compound & space group & case & theory & result & lab value \\
\hline
tetragonal TaHf & P4/mmm, tetragonal & at the lattice parameters of NbTa & GGA-PBE & mean distance to the nearest neighbour 2.760 Å; mean distance from the Hf site to its 12 nearest neighbours 2.997 Å & - \\
monoclinic MnSbS3 & C2/m, monoclinic & - & rev-vdW-DF2 & density 4.331 g/cm³; mean distance to the nearest neighbour 2.375 Å; lattice constant a 6.445 Å; lattice constant b 10.71 Å; lattice constant c 6.375 Å; β of the conventional cell 108.0 ° & - \\
cubic perovskite AlLaO3 & - & uniaxially strained by -1.5% along [111] & TPSS & volume 10.8 Å³ per atom & unstrained AlLaO3 (Pm-3m): volume = 11.08 Å³/atom (diffraction) \\
monoclinic GeSiN2O & Cm, monoclinic & - & HSEsol & calculated smallest direct gap 4.813 eV & - \\